DFT results

Within r2SCAN, Y$_{2}$Au$_{5}$F$_{21}$ (P2/c) is found to have an average volume per atom of 15 Å^3/atom. Measurements on it find a volume of 15.16 Å³/atom (diffraction). CmZnAsO (P4/nmm) was studied in r2SCAN, where its average volume per atom equals 18 Å^3/atom.